crystal  symmetry  system  observed  functional  remark  result
h-BN-like Al0.67Sc0.33N with 16.7% La substitution on the cation sublattice, layers constrained to be planar  -  clamped to the wurtzite phase's (0001) plane at +2% biaxial strain, one quasi-random Al24Sc16La8N48 cell  -  PBEsol  not checked against measurements  lattice parameter a 3.488 angstrom; c lattice parameter 4.661 angstrom
NbPtGe  Pnma  axes b < a < c  a = 6.447, b = 3.927, c = 7.502 Å (powder XRD, on the paper's own axes)  r2SCAN  -  lattice parameter a 6.521 angstrom; b-axis lattice constant 3.907 angstrom; unit-cell parameter c 7.550 angstrom
layered hexagonal (held flat) AlN  -  clamped to the wurtzite phase's (0001) plane at 0% biaxial strain  -  PBEsol  not checked against measurements  lattice parameter a 3.113 angstrom; c lattice parameter 4.396 angstrom
rocksalt-structured Al0.75Sc0.25N with substitutional Gd at a cation fraction of 4.17%  -  stress-free, one quasi-random Al34Sc12Gd2N48 cell  -  LDA  not checked against measurements  lattice parameter a 4.188 angstrom
zinc blende Al0.67Sc0.33N with Mg on 6.25% of the cation sites and compensating vacancies on 2.08% of the N sites  -  stress-free, one quasi-random Al29Sc16Mg3N47 cell  -  LDA  not checked against measurements  lattice parameter a 4.527 angstrom
perovskite GdScO3  -  (001) film at -3% biaxial strain, space group P21/m, pseudocubic axes a ≤ b  -  LDA  not checked against measurements  lattice parameter a 3.787 angstrom; b lattice parameter 3.787 angstrom; unit cell parameter c 4.022 angstrom; volume per formula unit 57.60 Å³; ⟨B–X–B⟩ angle (B = octahedral cation, X = bridging anion) 141.0 deg; largest cell-angle deviation Δθ_max from 90° 3.0 deg
L12 Pt3Ag  -  -  a = 3.9 Å (AuCu3 I type (L1_2))  PBEsol  -  lattice parameter a 3.940 angstrom
cubic (B1) GaN with 8.33% cation-site Mg and 8.33% anion-site O substitution  -  stress-free, one quasi-random Ga44Mg4N44O4 cell  -  PBEsol  not checked against measurements  lattice parameter a 4.228 angstrom
zinc blende Zn0.67Mg0.33O with uncompensated vacancies on 2.08% of the O sites  -  stress-free, one quasi-random Zn32Mg16O47 cell  -  r²SCAN+rVV10  not checked against measurements  lattice parameter a 4.527 angstrom
wurtzite AlN with In on 12.5% of the cation sites and Gd on 12.5% of the cation sites  -  stress-free, one quasi-random Al36In6Gd6N48 cell  -  r2SCAN  not checked against measurements  lattice parameter a 3.252 angstrom; c lattice parameter 5.175 angstrom
anatase-phase TiO2 in which 2 Sc and 2 Ta replace Ti atoms in a cell of 8 formula units  -  lowest arrangement found, stress-free, space group P-1, the ideal anatase cell's axes a ≤ b  -  PBEsol  not checked against measurements  lattice parameter a 3.847 angstrom; b lattice parameter 3.849 angstrom; unit cell parameter c 9.885 angstrom; volume per formula unit 36.59 Å³; largest cell-angle deviation Δθ_max from 90° 0.2 deg
rock salt Al0.67Sc0.33N with Ga on 33.3% of the cation sites  -  stress-free, one quasi-random Sc16Al16Ga16N48 cell  -  LDA  -  lattice parameter a 4.227 angstrom
boron- and lanthanum-codoped wurtzite AlN, with 12.5% and 12.5% of cation sites occupied, respectively  -  stress-free, one quasi-random Al36B6La6N48 cell  -  HSE06  not checked against measurements  lattice parameter a 3.208 angstrom; c lattice parameter 5.034 angstrom
perovskite-phase SrTiO3 with Ba occupying 1 of the Sr sites in 4 formula units  -  (111) film clamped to the lattice of SrRuO3, space group Pm, pseudocubic axes a ≤ b ≤ c  -  r²SCAN+rVV10  not checked against measurements; for one orientation of the dopants  lattice parameter a 3.916 angstrom; b lattice parameter 3.919 angstrom; unit cell parameter c 3.919 angstrom; volume per formula unit 60.13 Å³; ⟨B–X–B⟩ angle (B = octahedral cation, X = bridging anion) 175.7 deg; largest cell-angle deviation Δθ_max from 90° 0.3 deg
Al0.75Sc0.25N (zinc blende, compensating vacancies: 4.17% of cation sites, 4.17% of N sites)  -  stress-free, one quasi-random Al34Sc12N46 cell  -  r2SCAN  -  lattice parameter a 4.480 angstrom
perovskite-phase SrTiO3 with Hf occupying 6 of the Ti sites in 8 formula units  -  one quasi-random cell, stress-free, space group P21, pseudocubic axes a ≤ b ≤ c  -  r²SCAN+rVV10  not checked against measurements  lattice parameter a 4.032 angstrom; b lattice parameter 4.035 angstrom; unit cell parameter c 4.039 angstrom; volume per formula unit 65.71 Å³; ⟨B–X–B⟩ angle (B = octahedral cation, X = bridging anion) 160.8 deg